Simulation summary

At the phonons at Γ and the response to a field (r²SCAN+rVV10) level, monoclinic SnGeS₂ (space group P2₁/c) (temperature: 600, carriers: electrons, doping: 19) shows a DC dielectric constant specified in the AMSET settings of 24.9 and an effective PO phonon energy ħω_PO of 30 meV.
At the HSE06+D3 level, orthorhombic InSmS₃ (space group Pnma) (remark: 4f levels left out) shows a calculated smallest direct gap of 1.97 eV.
According to r²SCAN+DMFT at 600 K with a fixed double counting, paramagnetic, with an assumed rate for phonons, orthorhombic CoFeB₂ (space group Pmn2₁) (double counting: fixed, bands: r2scan, kelvin: 600) has a DMFT-calculated specific electrical resistance at 600 K of 153 μΩ-cm.
According to r²SCAN, AlHf₂C MAX phase has a r2SCAN electron-phonon resistivity at 300 K in the lowest-resistivity direction of 11.86 μΩ-cm, a ρ_max/ρ_min over crystal directions in r2SCAN of 3.72, a ρ_ph(77 K) from Ziman's formula with r2SCAN of 2.12 μΩ-cm, a temperature coefficient of resistivity (TCR) due to electron-phonon scattering at 300 K, calculated with r2SCAN of 0.388 % per K, a Drude relaxation time at 300 K (r2SCAN) of 16.9 fs and an intraband plasma energy at the r2SCAN level of 4.30 eV.
According to PBEsol, cubic AlRe₄Mo₃ (space group Im-3m) has an E_form of 0.01 eV atom⁻¹.
According to HSE06, wurtzite GaP (space group P63mc) has a calculated smallest direct gap of 2.17 eV and a calculated band gap with SOC of 2.14 eV. In experiments on GaP (P63mc), the band gap is 2.19 eV (nanostructure, film, 10 K, photoluminescence excitation).
According to derived from AMSET without the carriers' screening of phonons (r²SCAN's bands fitted to HSE06's, with spin-orbit coupling), and from the phonons' Boltzmann equation (r²SCAN+rVV10), Ba2AuP (space group Fm-3m) (temperature: 600, bands: hse06, carriers: holes, doping: 19) has a maximum p-type thermoelectric figure of merit at 600 K (κ_L scaled from 300 K) of 1.81.
According to r²SCAN+DMFT at 600 K with no U on the anions, AcMoO3 (space group Pnma) (double counting: following, bands: r2scan, kelvin: 600, wavelength: 633) has a R(633 nm) from DMFT of 19 %, a DMFT-calculated linear absorption coefficient for 633 nm light of 17.2 per μm, an E(α = 5 μm⁻¹) in DMFT (insulator) of 1.1 eV and an α_sol (200 nm film, DMFT) of 75 %.
According to r²SCAN+rVV10, the olivine-type SnMg₂Se₄(121) surface has a surface energy of 0.52 J m⁻².
At the r²SCAN level, orthorhombic Sc₄YO (space group Cmcm) shows an E_form of -0.94 eV atom⁻¹.
According to r²SCAN, cubic Co₃Si₇ (space group Im-3m) has an attenuation length at a wavelength of 30.4 nm from time-dependent DFT of 46.5 nm, an attenuation length at a wavelength of 58.4 nm from time-dependent DFT of 16.9 nm, a TDDFT reflectance at 30.4 nm of 0.44 % and a TDDFT reflectance at 58.4 nm of 25.6 %.
According to r²SCAN+U, monoclinic Rb₅Cu₅O₁₂ (space group C2/m) has a shear elastic modulus of 7 GPa and a Young's modulus E of 19 GPa.
At the PBE0 level, tetragonal AlErCs₂O₄ (space group I-4) shows a volumetric mass density of 5.43 g cm⁻³ and a decomposition energy (negative if stable) of 32 meV atom⁻¹.
At the r²SCAN level, orthorhombic Zn₂Au (space group Pnma) shows a bulk modulus B_0 of 104 GPa.
At the r²SCAN+rVV10 level, monoclinic Sn₂CsI₅ (space group C2/m) shows a calculated energy gap of 1.06 eV.
According to PBEsol, tetragonal Ag₂ScCa (space group P4/mmm) has a net spin moment of 0.00 μ_B/atom.